Simulation summary

Compound	Space group	Case	Functional	Remark	Result	experiment
ordered In1.5Ga0.5O3	R3, #146	under biaxial strain of -2.4% in the (0001) plane	SCAN	-	electron band mass 0.21 m_0	-
Cd2Pb3Se2Te3	Cm, #8	-	DFT (r2SCAN)	-	Pb-site bond length averaged over the 4 nearest neighbours 3.105 Å	-
2H-Si0.5Ge0.5	-	under biaxial strain of +2.4% in the (11-20) plane, other dimensions fixed	DFT-PBEsol	-	theoretical bandgap energy 0.20 eV	Si0.5Ge0.5 (alloy, amorphous): optical gap = 1.43 eV (film, hydrogenated a-Si,Ge:H, about 50 at.% Ge, magnetron sputtered, Tauc plot)
ZrNbN2	P-1	-	DFT-PBE	-	density of electronic states g(E) within roughly 0.4 eV on either side of the Fermi level 0.357 states/eV per atom	-
CsYTi2O6	P4/mmm, #123	pressure: 7.5 GPa	DFT (LDA)	-	theoretical direct band gap 1.655 eV	-
Ga2AlB3N6	P3m1, #156	-	PBE+D3(BJ)	-	atomic volume 11.9 Å3/atom	-
AlCl3 (aluminium trichloride)	-	two-dimensional crystal, -1% in-plane biaxial strain	DFT-PBEsol	-	electron band mass 1.25 m_0	-
wurtzite mercury(II) telluride	-	under biaxial strain of +0.75% in the (11-20) plane	PET-MAD-S 1.6+D3(BJ) (machine-learned potential)	-	atomic volume 35.2 Å3/atom	unstrained HgTe (F-43m): volume = 34.01 Å³/atom (diffraction)
AlB5N6	R32, #155	-	DFT (LDA)	-	theoretical bandgap energy 3.67 eV	-
MgAl2CGe	P3m1, #156	uniaxial strain ∥ [0001]: +2.4%, transverse dimensions constant	WC	-	density of electronic states g(E) within roughly 0.2 eV on either side of the Fermi level 0.187 states/eV per atom	-
Sn2Pb4Se3Te3	Cm, #8	-	MACE-MPA-0 (machine-learned potential)	-	lowest optical-branch frequency at the BZ center (negative for an imaginary mode) 33.86 cm⁻¹	-
Na2HfVO4	P4/mmm	-	DFT-PBEsol	-	net spin moment 0.24 Bohr magnetons per atom	-
AlInO3	R3c, #161	-	DFT-PBEsol	-	atomic volume 10.2 Å3/atom	-
Sn2ZnO3	P4/nmm, #129	-	MACE-MPA-0 (machine-learned potential)	doubtful: it includes the strain energy of another functional's geometry	formation energy -1.34 eV atom⁻¹	-
SnSSe	R3m, #160	-	PBE+D3(BJ)	-	atomic volume 22.6 Å3/atom	-
YNbO4 (yttrium orthoniobate)	P-4m2, #115	-	DFT-PBEsol	without LO-TO splitting	top zone-centre optical mode 647 cm⁻¹	YNbO4 (M fergusonite (monoclinic), C2/c): highest zone-centre phonon = 815 cm⁻¹ (powder, Raman-active modes only, Raman spectroscopy)